Simulation summary

With revPBE, we obtain for zinc-blende CdS [F-43m] an average volume per atom of 26.6 Å³/atom. Measurements on CdS (F-43m) find a volume of 24.81 Å³/atom (diffraction).
With GGA-PBEsol, we obtain for the (11-20) A-type Y2O3 surface (d_slab = 3.6 Å) a specific surface energy of 1.30 J/m2. When Y2O3 (cubic, Ia-3) is measured, the mean surface energy is 1.66 J/m² (surface enthalpy).
Calculations on ZrSnS3Se [P3m1] with r²SCAN+D3(BJ) yield a lattice parameter a of 3.703 Å and a lattice constant c of 11.93 Å.
With GGA-PBE, we obtain for a substitutional Zn impurity (Zn(Ru)) in Ru [Fm-3m] (substituted fraction x = 1/27) a lattice parameter a of 3.810 Å, an average nearest-neighbor distance at the 12-coordinate dopant site of 2.741 Å and a relative change in mean atomic volume of 0.181 %.
Calculations on the (110) ScCoTe surface [F-43m] (d_slab = 8.4 Å) with GGA-PBEsol yield an ionization energy of 3.63 eV.
With GGA-PBE, we obtain for the (100) TiNbO4 surface [P-421m] (d_slab = 7.2 Å) a specific surface energy of 0.66 J/m2.
With WC, we obtain for the (100) In3AsSb2 surface [I-4m2] (d_slab = 6.8 Å) an ionization energy of 4.55 eV.
Calculations on a 2D sheet of HfSSe [P3m1] (layer count 2) with MS2 yield a calculated energy gap of 0.84 eV.
With PET-OMAD-S (machine-learned potential), we obtain for AlIn3AsSb3 [Amm2] an incompressibility of 44 GPa.
With PBEsol+D3(BJ), we obtain for ordered AlSe0.5S0.5 [P63mc] an average volume per atom of 22.0 Å³/atom.
Calculations on C on the N site (C(N)) (site 3 of 4) in Ti2NbN3 [Pmmm] (C doping level: 16.7%) with r²SCAN yield an electronic DOS in a window of about ±0.4 eV centered on the Fermi energy of 0.409 states/eV per atom.
With GGA-PBEsol, we obtain for the (10-10) ScInGa2O6 surface [P-3m1] (d_slab = 8.6 Å) an ionization energy of 6.38 eV.